Calculated properties

Q: What does PET-MAD-S 1.6 (machine-learned potential) give for trigonal PbHgSe2 (space group #156)?
A: The formation energy per atom is -0.44 eV per atom.

Q: What does HSE give for PbHfO3 (space group Ima2)?
A: The average volume per atom is 15.0 Å³ per atom.
As measured, PbHfO3 (Pbam) has a volume of 14.10 Å³/atom (100 K, diffraction).

Task: estimate the r2SCAN+D3(BJ) result for trigonal Au4In3Sb3 (space group #156) (biaxially strained by +2% in the (0001) plane).
Answer: N(E) within ~0.2 eV of EF 0.358 states/eV per atom

Task: estimate the HSE result for trigonal NaSrRhF6 (space group #149) (biaxially strained by +0.8% in the (0001) plane).
Answer: strain along the (0001) plane normal -1.101 %

Task: estimate the GGA-PBEsol result for Cr4CN (space group I-4m2).
Answer: average volume per atom 9.5 Å³ per atom

Q: What does GGA-PBEsol give for Ir3Ni (space group R-3m)?
A: The average volume per atom is 13.3 Å³ per atom.

Q: What does SevenNet-0+D3(BJ) (machine-learned potential) give for triclinic C2H14F4O5TeZr (space group #2)?
A: The formation energy per atom is -1.29 eV per atom.

Task: estimate the MACE-MPA-0 (machine-learned potential) result for tetragonal MnRu5Al4 (space group #123).
Answer: average volume per atom 13.5 Å³ per atom